Simulation summary

With DFT-r2SCAN, we obtain for ordered In0.5Al0.5N (R-3m) a volume of 10.4 Å³ per atom.

Calculations on NdCu2Ge2 (I4/mmm) with DFT-r2SCAN yield a volume of 17.5 Å³ per atom.

Calculations on ordered MgSe0.5Te0.5 (I-42d) (-2.4% (001) biaxial strain) with DFT-r2SCAN yield a volume of 29.3 Å³ per atom.

Calculations on NiCuAl2 (P4/mmm) with DFT-PBEsol yield a volume of 12.2 Å³ per atom.

Calculations on NbCoSn (F-43m) with DFT (LDA) yield a volume of 16.6 Å³ per atom. As measured, it has a volume of 17.57 Å³/atom (diffraction).

With DFT (LDA), we obtain for ordered HgSe0.75Te0.25 (R3m) (+2.4% (11-20) biaxial strain) a volume of 30.2 Å³ per atom.

Calculations on IrAsTe (Pmn21) with DFT-r2SCAN yield a volume of 20.7 Å³ per atom.

Calculations on FrFeF6 (R-3) with DFT-r2SCAN yield a volume of 17.4 Å³ per atom.

Calculations on CaLa2Te3 (P-3m1) with SevenNet-l3i5 (machine-learned potential) yield a volume of 33.9 Å³ per atom.

With AM05, we obtain for RbVCl6 (R-3) a volume of 29.8 Å³ per atom.

Calculations on WGe5C6 (C222) (pressurized to 3 GPa) with DFT-HSE06 yield a volume of 12.1 Å³ per atom.

With DFT-HSE06, we obtain for Na2LiSb (F-43m) a volume of 23.0 Å³ per atom.

With GFN1-xTB (tight binding), we obtain for wurtzite InN (P63mc) (-1.5% uniaxial strain along [1-100]) a volume of 17.3 Å³ per atom. In experiments on unstrained InN (P63mc), the volume is 15.39 Å³/atom (diffraction).

With DFT-r2SCAN, we obtain for Cu2ZnI3Cl (Cm) a volume of 29.0 Å³ per atom.

With DFT-PBEsol, we obtain for ordered Sn0.5Ge0.25Si0.25 (P-4m2) (pressurized to 4 GPa) a volume of 26.1 Å³ per atom.

Calculations on Ga2AlAs3 (P3m1) with GFN1-xTB (tight binding) yield a volume of 23.2 Å³ per atom.

With BEEF-vdW, we obtain for SnPbSi2Te6 (P312) a volume of 36.1 Å³ per atom.

Calculations on dilithium peroxide (P42/mnm) (pressurized to 3 GPa) with MACE-MPA-0 (machine-learned potential) yield a volume of 9.7 Å³ per atom. Measurements on LiO (P63/mmc) at ambient pressure find a volume of 8.47 Å³/atom (diffraction).

Calculations on elemental sulfur (C2221) (+0.75% (001) biaxial strain) with r2SCAN+D3(BJ) yield a volume of 25.1 Å³ per atom. In the lab, unstrained S (Fddd) shows a volume of 25.76 Å³/atom (298 K, diffraction).

With DFT-PBEsol, we obtain for CsRbZn2I6 (Cm) (remark: doubtful: it relaxed to a cell whose proportions differ from the given one's by over 8%) a volume of 42.1 Å³ per atom.

With DFT-PBEsol, we obtain for Hf4SiC2S (P-6m2) a volume of 14.8 Å³ per atom.

Calculations on 3R-moly disulfide (+2% strain applied along the [0001] axis) with PET-OMat-S+D3(BJ) (machine-learned potential) yield a volume of 17.8 Å³ per atom. Measurements on unstrained MoS2 (R3m) find a volume of 17.68 Å³/atom (diffraction).

With DFT-PBEsol, we obtain for Pb3CdSSe3 (Cm) a volume of 26.1 Å³ per atom.

With DFT-PBEsol, we obtain for ZnLaAg2 (R-3m) a volume of 21.8 Å³ per atom.

With DFT-PBEsol, we obtain for CdZnOS (P4/nmm) a volume of 16.3 Å³ per atom.

With MS-PBEl, we obtain for Rh3Al (I4/mmm) a volume of 13.6 Å³ per atom.

With DFT-PBEsol, we obtain for Sr3CaS2O2 (Cmmm) a volume of 21.5 Å³ per atom.

With DFT-HSE06, we obtain for AcLuO3 (Cm) (remark: doubtful: the cell's symmetry or starting geometry may have kept it from a lower structure) a volume of 15.6 Å³ per atom.

Calculations on ordered In0.5Ga0.5N (R3m) with HISS yield a volume of 13.1 Å³ per atom.

Calculations on LiBaP (P63/mmc) with DFT-PBEsol yield a volume of 24.7 Å³ per atom.

With MACE-MPA-0 (machine-learned potential), we obtain for Y3NiZn2Al3 (P-62m) a volume of 19.9 Å³ per atom.

Calculations on MnSnAl (P42/mmc) with AM05 yield a volume of 17.5 Å³ per atom.